DFT results

Compound, Space group, System, measured, Theory, Remark, Result
rock-salt LiCl, Fm-3m, "(110) surface, 5.4 Å film", -, PBE+D3(BJ), -, electron affinity χ 1.77 eV
face-centered cubic Ag (111), -, 7.2 Å film, Ag (Fm-3m): mean surface energy = 1.14 J/m², GGA-PBE, -, γ_surf 0.72 J/m²
Cu4SbAs, P4mm, "P substituting for As, 1 in 4", -, PET-OMAD-S (machine-learned potential), -, substitutional energy 0.05 eV
Ir2B3 (100), C2/m, 20.9 Å film, -, PET-MAD-S 1.6 (machine-learned potential), -, γ_surf 1.35 J/m²
rock-salt InSe, -, "Sb substitutional on In (Sb_In), 1 in 16", -, GGA-PBE, -, lattice parameter a 5.935 Å; avg. dopant–NN distance (6 neighbors) 2.939 Å; relative variation of the volume per atom 0.762 %
polar orthorhombic ZrO2 (100), -, 5.2 Å film, -, DFT-LDA, -, VBM depth below vacuum 7.67 eV
TaNbN2, -, "(10-10) slab, about 10 Å thick, with C for the outermost N", -, GGA-PBEsol, -, WF 4.63 eV
PtPdAlZn, Fmmm, -, -, GGA-PBEsol, -, volume 14.0 Å³/atom
TlGaTeS, R3m, "atomically thin sheet, 1 layer", -, PBEsol+D3(BJ)-ATM, -, WF 4.39 eV
AgHF2 (11-20), R-3m, 7.4 Å film, -, HSE06@PBE, -, VBM depth below vacuum 7.63 eV
CsK3, P4/mmm, -, -, DFT-LDA, -, mean density of states in a window of roughly ±0.2 eV centred on EF 0.818 states/eV per atom
RuCo6 (100), C2/m, 11.7 Å film, -, GGA-PBEsol, -, WF 4.56 eV
Ta3TiGe2Si6, C2, -, -, PET-OMat-S (machine-learned potential), -, bulk modulus 164 GPa
La2Pd2Cd, P4/mbm, "(101) surface, 3.5 Å film", -, r²SCAN+rVV10, -, WF 2.64 eV
β-HgS, -, -, "HgS (F-43m): optical gap = 0.54 eV (film, absorption edge from transmission and reflection)", HSE03, -, theoretical band gap 0.25 eV
InGaS2 (100), Pmn21, 5.7 Å film, -, GGA-PBEsol, -, VBM depth below vacuum 5.72 eV
SnO, Pmn21, "atomically thin sheet, 1 layer", "SnO (P4/nmm): optical gap = 4.2 eV (nanostructure, 1 layer, electron energy-loss onset)", HSE06@PBE, -, theoretical band gap 3.32 eV
LiKF2, I-42d, -, -, GGA-PBE, -, ρ 2.352 g/cm3; mean nearest-neighbour (NN) spacing 2.079 Å; lattice parameter a 5.736 Å; c-axis length 7.213 Å; average distance from K to its 4 nearest neighbors 2.638 Å
HfZrSe4 (11-20), R-3m, 5.0 Å film, -, PET-OMat-S (machine-learned potential), -, γ_surf -0.18 J/m²
CeHfN2, -, "(110) slab, about 7 Å thick ({100} on the underlying cubic axes)", -, DFT-LDA, -, WF 2.16 eV
HfCoNiSi2 (010), C2/m, 5.5 Å film, -, r2SCAN meta-GGA, -, γ_surf 2.57 J/m²
Nb2AsP, Imm2, -, -, PET-MAD-S 1.6 (machine-learned potential), -, ΔHf -0.94 eV atom⁻¹
YGaAl2N4, P3m1, "neutral missing N atom (V_N) (next to 1 Al), 32-atom cell, from the pure elements", -, GGA-PBE, -, formation energy E_f 3.34 eV
hcp Sc, P63/mmc, "(0001) surface, 7.6 Å film", -, rSCAN, doubtful: it includes the strain energy of another functional's geometry, γ_surf 1.35 J/m²